Zr2CS MAX phase (P63/mmc): calculated and measured properties

Volume
- calculated, DFT (LDA): 14.69 Å³/atom
- calculated, MACE-MPA-0 (machine-learned potential): 15.51 Å³/atom
- calculated, DFT-PBE: 15.49 Å³/atom
- calculated, r²SCAN+rVV10: 15.41 Å³/atom
- calculated, DFT (r2SCAN): 15.51 Å³/atom
- calculated, DFT-PBEsol: 15.03 Å³/atom
- calculated, PET-MAD-S 1.6 (machine-learned potential): 15.54 Å³/atom
- calculated, SCAN: 15.45 Å³/atom
- calculated, PET-OMAD-S (machine-learned potential): 15.02 Å³/atom
- calculated, SevenNet-l3i5 (machine-learned potential): 15.62 Å³/atom
- calculated, SevenNet-0 (machine-learned potential): 15.63 Å³/atom
- calculated, PET-OMat-S (machine-learned potential): 15.52 Å³/atom
- lab: 15.12 Å³/atom (diffraction)

Density
- calculated, DFT-PBEsol: 6.26 g/cm³
- calculated, r²SCAN+rVV10: 6.1 g/cm³
- calculated, DFT (r2SCAN): 6.06 g/cm³
- calculated, DFT-PBE: 6.07 g/cm³
- lab: 6.2 g/cm³ (theoretical density from lattice parameters)

Lattice constant c
- calculated, DFT-PBEsol: 12.1 Å
- calculated, DFT (r2SCAN): 12.2 Å
- calculated, DFT-PBE: 12.22 Å
- lab: 12.11 Å (hexagonal)
- lab: 12.1 Å (hexagonal)
- lab: 12.148 Å (powder XRD)

Thermal expansion at 300 K
- calculated, PBEsol, quasi-harmonic to first order: 6.3 10⁻⁶/K
- calculated, PBEsol, fully quasi-harmonic: 6.5 10⁻⁶/K
- lab: 8.8 10⁻⁶/K (polycrystal, 298 to 2273 K)

Resistivity at 300 K
- calculated, DFT-PBEsol: 13.11 μΩ cm
- calculated, DFT (r2SCAN): 16.05 μΩ cm
- calculated, phonons alone in r²SCAN, at 300 K: 16.11 μΩ cm
- lab: 176 μΩ cm (211 MAX phase, hexagonal, ceramic, 99.2% dense, 293.15 K, four-probe)

Bulk modulus
- calculated, DFT-PBEsol: 182 GPa
- calculated, DFT-PBE: 167 GPa
- calculated, DFT (r2SCAN): 173 GPa
- lab: 186 GPa (MAX phase)

Band gap
- calculated, DFT (r2SCAN): 0.00 eV
- calculated, hybrid DFT (HSE06): 0.00 eV
- calculated, HSE03: 0.00 eV
- calculated, revTPSS: 0.00 eV
- calculated, DFT (LDA): 0.00 eV
- calculated, TPSS: 0.00 eV
- calculated, rSCAN: 0.00 eV
- calculated, LDA (VWN): 0.00 eV
- calculated, r²SCAN+rVV10: 0.00 eV
- calculated, AM05: 0.00 eV
- calculated, DFT-PBEsol: 0.00 eV
- calculated, revPBE: 0.00 eV
- calculated, DFT-PBE: 0.00 eV
- calculated, optB86b-vdW: 0.00 eV
- lab: 0 eV (211 MAX phase, hexagonal, metallic, no gap)

Lattice constant a
- calculated, DFT-PBEsol: 3.386 Å
- calculated, DFT (r2SCAN): 3.428 Å
- calculated, DFT-PBE: 3.422 Å
- lab: 3.39 Å (hexagonal)
- lab: 3.409 Å (303 K, powder X-ray diffraction)